Calculated properties

compound & space group & system & measured & functional & result \\
\hline
orthorhombic Na$_2$BaUOS$_4$ & Imm2 & - & - & HSE06 & theoretical lowest direct bandgap 2.01 eV \\
rhombohedral LiSr$_3$TaO$_6$ & R$\bar{3}$c & - & - & r2SCAN & theoretical lowest direct bandgap 4.35 eV \\
cubic aluminum fluoride & Fd$\bar{3}$m & - & AlF3 (R-3c): band gap 11.0 eV (approximate value) & r2SCAN & theoretical lowest direct bandgap 9.48 eV \\
tetragonal ordered Cd$_{0.5}$Zn$_{0.5}$S & I$\bar{4}$2d & - & - & HSE06 & theoretical lowest direct bandgap 2.60 eV \\
Li3ScF6 & R-3 & no spin & - & r2SCAN & theoretical lowest direct bandgap 7.73 eV \\
RbAs4O6Br & R3m & - & - & HSE06 & theoretical lowest direct bandgap 4.69 eV \\
orthorhombic NaCuThTeS$_2$ & Cmcm & - & - & HSE06 & theoretical lowest direct bandgap 1.98 eV \\
tetragonal Cs$_3$In$_4$Ga$_5$ & I$\bar{4}$m2 & - & - & HSE06 & theoretical lowest direct bandgap 0.60 eV \\
tetragonal Ba$_{13}$Sn$_8$Si$_6$As$_{22}$ & I$\bar{4}$2m & - & - & HSE06 & theoretical lowest direct bandgap 1.27 eV \\
MgHg2ZnS4 & P-4m2 & - & - & HSE06 & theoretical lowest direct bandgap 1.80 eV \\
CdI2-type germanium diiodide & P$\bar{3}$m1 & - & band gap 2.59 eV (optical measurement) & HSE06 & theoretical lowest direct bandgap 2.59 eV \\
rhombohedral Tl$_3$(SeO$_3$)F & R3m & - & - & HSE06 & theoretical lowest direct bandgap 3.28 eV \\
tetragonal SrCeV$_2$O$_8$ & I$\bar{4}$m2 & - & - & HSE06 & theoretical lowest direct bandgap 3.09 eV \\
rhombohedral Sr$_2$CuSbBr$_2$ & R3m & - & - & HSE06 & theoretical lowest direct bandgap 2.07 eV \\
triclinic Sr$_3$OI$_3$Cl & P$\bar{1}$ & - & - & r2SCAN & theoretical lowest direct bandgap 4.07 eV \\
trigonal stannous chloride & P$\bar{3}$m1 & - & SnCl2 (Pnma): band gap 3.9 eV & HSE06 & theoretical lowest direct bandgap 3.37 eV \\
monoclinic thallium antimony sulfide & P2$_1$/c & - & TlSbS2 (P-1): smallest direct gap 1.69 eV (300 K, reflectivity) & HSE06 & theoretical lowest direct bandgap 1.41 eV \\
orthorhombic K$_2$GeAs$_2$ & Ibam & - & - & HSE06 & theoretical lowest direct bandgap 1.70 eV \\
triclinic SiP$_2$OF$_2$ & P1 & - & - & HSE06 & theoretical lowest direct bandgap 1.54 eV \\
O3-sodium cobalt oxide & - & - & - & HSE06 & theoretical lowest direct bandgap 4.23 eV \\
rhombohedral NbReO$_6$ & R3 & - & - & r2SCAN & theoretical lowest direct bandgap 2.17 eV \\
rhombohedral tricadmium silicate & R3m & - & - & HSE06 & theoretical lowest direct bandgap 3.15 eV; calculated density 4.77 g/cc; energy relative to competing phases 85 meV/atom \\
rhombohedral RbSb(PF$_6$)F$_3$ & R3m & - & - & HSE06 & theoretical lowest direct bandgap 7.33 eV \\
hexagonal Si$_{10}$N$_{13}$ & P$\bar{6}$ & - & - & HSE06 & theoretical lowest direct bandgap 5.37 eV \\